Formula	Symmetry	System	Method	Remark	Result	lab value
Na2SnCPO7	No. 11	-	GGA-PBEsol	-	volume per atom 14 Å^3/atom	-
SrAg4CTe	No. 160	-	GGA-PBE	-	volume per atom 22 Å^3/atom	-
BiVTe4	No. 10	-	PBE+D3(BJ)	-	net magnetization 0.2 μB per atom	-
MnBi2Te4	No. 166	-	r²SCAN	-	max. atomic spin moment m_s 4.364 Bohr magnetons	ordered moment = 4.04 μB (for Mn, 10 K, neutron powder diffraction)
In2PAs	P-4m2	-	GFN1-xTB (tight binding)	-	G_Hill 19.07 GPa; VRH-averaged elastic modulus E 51.74 GPa; second-order elastic constant C11 90.74 GPa; second-order elastic constant C12 38.96 GPa; second-order elastic constant C13 51.27 GPa; second-order elastic constant C33 77.40 GPa	-
Fe9CoPtPd	No. 6	-	GGA-PBEsol	-	unit-cell edge length a 5.004 Å; unit-cell parameter b 4.025 Å; length of lattice vector c 7.144 Å; density 9.967 g/cm^3; nearest-neighbor distance averaged over all atoms 2.456 Å; lattice parameter β (conventional cell) 92.08 deg	-
NbTiSi2	No. 65	-	GGA-PBE	doubtful	Fermi velocity averaged over the Fermi surface 4.080 10⁵ m/s	-
HfCrSb2	No. 164	+1% biaxial strain in the (0001) plane	DFT-LDA	-	volume per atom 21 Å^3/atom	-
MgSi	No. 63	-	r²SCAN	-	softest optical mode frequency at q = 0 (negative if unstable) 95.02 cm-1	-
RePtSb	No. 216	-	SevenNet-0 (machine-learned potential)	-	formation energy per atom 0.5 eV/atom	-
K3Cu3As2	R-3m	-1.5% biaxial strain in the (0001) plane	r²SCAN	-	lattice strain Δd/d_0 of the (0001) planes 1.101 %	-
orthorhombic perovskite NaZnF3	-	-1.5% biaxial strain in the (001) plane	GGA-PBEsol	-	volume per atom 12 Å^3/atom	unstrained NaZnF3 (Pnma): volume = 11.72 Å³/atom (293 K, diffraction)
Mg2AgCd	No. 225	at 4 GPa	revPBE+D3(BJ)	-	theoretical E_gap 0.0 eV	-
SnSe	-	sheet	PET-OMat-S (machine-learned potential)	-	softest optical mode frequency at q = 0 (negative if unstable) 46.41 cm-1	-
MgSnN2	R3m	-	GGA-PBE	-	density 4.907 g/cm^3; nearest-neighbor distance averaged over all atoms 2.065 Å; unit-cell edge length a 3.439 Å; length of lattice vector c 16.96 Å; mean radius of the first coordination shell around the tin site 2.010 Å	-
Ba2SrTi3O9	No. 99	+0.5% biaxial strain in the (100) plane	GGA-PBE	-	volume per atom 13 Å^3/atom	-
GaBNAs	P-6m2	+2% uniaxial strain along [11-20]	HSE06@PBE	-	theoretical minimum direct band gap 1.245 eV	-
Mg2Zn3O5	No. 119	-1.5% uniaxial strain along [001]	GGA-PBEsol	-	volume per atom 12 Å^3/atom	-
Al2CS	No. 156	-0.8% biaxial strain in the (11-20) plane	GGA-PBEsol	-	harmonic mean of the directional hole effective masses 0.533 m_e; total energy per atom referenced to zero strain 1.494 meV per atom; average in-plane stress (tensile positive) -1.689 GPa	-
AuZn3	No. 166	-	PET-OMat-S (machine-learned potential)	-	second-order elastic constant C11 82.04 GPa; second-order elastic constant C12 85.42 GPa; second-order elastic constant C13 63.54 GPa; second-order elastic constant C33 148.6 GPa; second-order elastic constant C44 11.50 GPa	-
Ba3Zr2SnO9	No. 65	-	GGA-PBEsol	doubtful	harmonic mean of the directional hole effective masses 1.152 m_e	-
Bi5SbSe6	P3m1	-	PBE+D3(BJ)	-	density 7.891 g/cm^3; nearest-neighbor distance averaged over all atoms 2.923 Å; unit-cell edge length a 4.191 Å; length of lattice vector c 22.69 Å; mean radius of the first coordination shell around the selenium site 3.052 Å	-
Nb2CAs	Pmc21	at 4.5 GPa	PET-MAD-S 1.6 (machine-learned potential)	-	volume per atom 16 Å^3/atom	-
InAgBr2	No. 160	at 4 GPa	GGA-PBEsol	-	volume per atom 26 Å^3/atom	-